Ni$_{2}$HfSi$_{2}$ in #139, (001) plane strained biaxially by +2%
functional: r2SCAN
volume: 13.6 Å³/atom

LaH$_{2}$F in #191, +2% axial strain in the [11-20] direction
functional: MS2
volume: 17.7 Å³/atom

GeO$_{2}$ in #154, pressurized to 9 GPa
functional: PBE
volume: 12.0 Å³/atom
experiment: GeO2 (P3121) at ambient pressure: volume 13.54 Å³/atom (298 K, diffraction)

InScN$_{2}$ in #12, (001) plane strained biaxially by +1.5%
functional: LDA
volume: 11.8 Å³/atom